Formula & Symmetry & System & Theory & Remark & Result & experimental value \\
\hline
grattarolaite (Fe$_3$PO$_7$) & R3m & (0001)-plane biaxial strain: -0.75% & DFT (PBE) & not the ground state & calculated bandgap energy 0.15 eV & - \\
RuNbO$_4$ & I$\bar{4}$m2 & - & SevenNet-l3i5 (machine-learned potential) & without LO-TO splitting & ω$_{max}$(Γ) 508 cm^-1 & - \\
cadmium metastannate (CdSnO$_3$) & R32 & (11$\bar{2}$0)-plane biaxial strain: -1.5% & DFT (PBEsol) & - & calculated bandgap energy 0.38 eV & unstrained CdSnO3 (Pnma): band gap 3.0 eV (powder) \\
Sb$_4$S$_4$BrI$_3$ & Pm & [001] axis strained uniaxially by +0.5% & PBE+D3(BJ) & - & cell length a 8.378 Å; lattice parameter b 4.021 Å; c 10.07 Å; density ρ 5.268 g/cc; average nearest-neighbour interatomic distance 2.698 Å; shortest S nearest-neighbour distance 2.505 Å & - \\
NbTaAl6 & C2/m & -2% biaxial strain in the (001) plane & DFT (PBE) & - & longest Al bond length in the first coordination shell 2.912 Å; ε$_⊥$ (normal to the (001) plane) 1.190 % & - \\
Sb2O3 & P-421c & - & HSE06@PBE & - & calculated bandgap energy 2.79 eV & Sb2O3 (phase not stated): band gap 4.2 eV \\
PbHgSeTe & R3m & - & rSCAN & - & cell volume per atom 29.6 Å^3/atom & - \\
TaVN$_2$ & Amm2 & (001)-plane biaxial strain: +1.6% & r2SCAN meta-GGA & - & cell length a 2.910 Å; lattice parameter b 5.621 Å; c 9.791 Å; density ρ 10.78 g/cc; average nearest-neighbour interatomic distance 2.121 Å; shortest N nearest-neighbour distance 2.099 Å & - \\
KLaGeO$_4$ & P4/nmm & - & MACE-MPA-0 (machine-learned potential) & - & elastic modulus C$_{44}$ 46.12 GPa; Poisson's ratio (Hill) 0.270; longitudinal acoustic velocity (polycrystalline average) 5.719 km s⁻¹; S-wave velocity of the polycrystalline material 3.211 km s⁻¹; elastic-constant Debye temperature T$_D$ 439.0 K & - \\
Ga3PAsSb & P3m1 & - & DFT-LDA & without LO-TO splitting & ω$_{max}$(Γ) 346 cm^-1 & - \\
AgAl$_4$ & P$\bar{6}$m2 & (11$\bar{2}$0)-plane biaxial strain: +1% & PET-MAD-S 1.6 (machine-learned potential) & - & cell volume per atom 16.4 Å^3/atom & - \\
Janus SnSSe & P3m1 & - & HSEsol & - & calculated direct gap E$_g$,dir 1.978 eV & - \\
GaAlO3 & R-3 & - & DFT (PBE) & - & cell length a 4.932 Å; c 13.41 Å; density ρ 5.104 g/cc; average nearest-neighbour interatomic distance 1.899 Å; shortest Al nearest-neighbour distance 1.890 Å; longest Al bond length in the first coordination shell 1.976 Å & - \\
Sr$_3$AlAs$_3$ & Cmce & - & r2SCAN meta-GGA & - & cell volume per atom 28.9 Å^3/atom & volume 28.48 Å³/atom (200 K, diffraction) \\
platinum diselenide (PtSe$_2$) & - & 2D sheet, under an in-plane biaxial strain of +1.5% & PET-MAD-S 1.6 (machine-learned potential) & without LO-TO splitting & ω$_{max}$(Γ) 223 cm^-1 & - \\
CuMnCrF$_6$ & P$\bar{3}$1c & - & r2SCAN meta-GGA & - & largest single-site spin moment (m$_{max}$) 4.620 Bohr magnetons & - \\
Mg$_4$GeSiO$_8$ & P3m1 & (0001)-plane biaxial strain: -1.5% & rigid-ion Morse (force field) & - & strain-induced change in total energy 3.273 meV atom⁻¹; average in-plane stress (σ$_{xx}$ + σ$_{yy}$)/2 (tensile > 0) -3.271 GPa & - \\
W2CrAlN2 & P4mm & -0.5% biaxial strain in the (001) plane & DFT (PBEsol) & - & density of states within about 0.2 eV of the Fermi energy 0.596 states/eV per atom; strain-induced change in total energy 0.582 meV atom⁻¹; average in-plane stress (σ$_{xx}$ + σ$_{yy}$)/2 (tensile > 0) -2.089 GPa & - \\
ThPt2Si2 & P4/nmm & - & DFT (PBEsol) & - & cell volume per atom 17.6 Å^3/atom & - \\
CdPbSTe & R3m & - & PET-OMat-S (machine-learned potential) & - & elastic modulus C$_{44}$ 14.69 GPa; Poisson's ratio (Hill) 0.354; longitudinal acoustic velocity (polycrystalline average) 3.070 km s⁻¹; S-wave velocity of the polycrystalline material 1.459 km s⁻¹; elastic-constant Debye temperature T$_D$ 161.5 K & - \\
Al$_2$AsSb & P3m1 & - & GW (G0W0@PBE) & - & calculated direct gap E$_g$,dir 0.841 eV & - \\
GeSb$_4$Te$_4$ & P$\bar{3}$m1 & - & DFT (PBEsol) & doubtful: it includes the strain energy of another functional's geometry & E$_f$ -0.08 eV/atom & - \\
Bi2O2Se & I4/mmm & +1.5% uniaxial strain along [001] & DFT (PBE) & without LO-TO splitting & ω$_{max}$(Γ) 418 cm^-1 & - \\
InGa2Sb3 & Cm & Cm order with 44% unlike pairs & SevenNet-0 (machine-learned potential) & - & arithmetic mean of the Voigt and Reuss shear moduli 13.51 GPa; aggregate Young's modulus Y (VRH) 36.20 GPa; Poisson's ratio (Hill) 0.340; hardness (Vickers, empirical estimate) 2.040 GPa; longitudinal acoustic velocity (polycrystalline average) 3.234 km s⁻¹; S-wave velocity of the polycrystalline material 1.593 km s⁻¹ & - \\
SnSi$_2$O$_6$ & C222 & pressure: 3 GPa & PET-MAD-S 1.6 (machine-learned potential) & - & cell volume per atom 15.6 Å^3/atom & - \\
SrCo$_3$Ni$_2$As$_3$ & Cmcm & - & DFT (PBE) & - & cell length a 3.705 Å; lattice parameter b 12.16 Å; c 11.96 Å & - \\
Na$_4$Br$_3$Cl & Pm$\bar{3}$m & - & DFT (PBEsol) & - & hole effective mass (harmonic mean over directions) 1.014 mₑ & - \\
TaPO$_5$ & C2/c & - & LAK & - & m$_e$* 0.91 mₑ & - \\
Pb$_2$SeTe & P4/mmm & [110] axis strained uniaxially by -0.75% & DFT (PBE) & - & cell length a 4.516 Å; c 6.412 Å; density ρ 7.886 g/cc; average nearest-neighbour interatomic distance 3.180 Å; shortest Se nearest-neighbour distance 3.180 Å; longest Se bond length in the first coordination shell 3.206 Å & - \\
Ti3AlB2 & P63/mmc & - & PET-MAD-S 1.6 (machine-learned potential) & - & E$_f$ -0.38 eV/atom & - \\
LaYPt$_4$Si$_4$ & Cmmm & - & DFT (PBEsol) & - & calculated bandgap energy 0.00 eV & - \\
Ru$_4$Ge$_3$Si & R3 & - & WC & doubtful: the gap is so narrow that the bands may be crossed or inverted & calculated direct gap E$_g$,dir 0.257 eV & - \\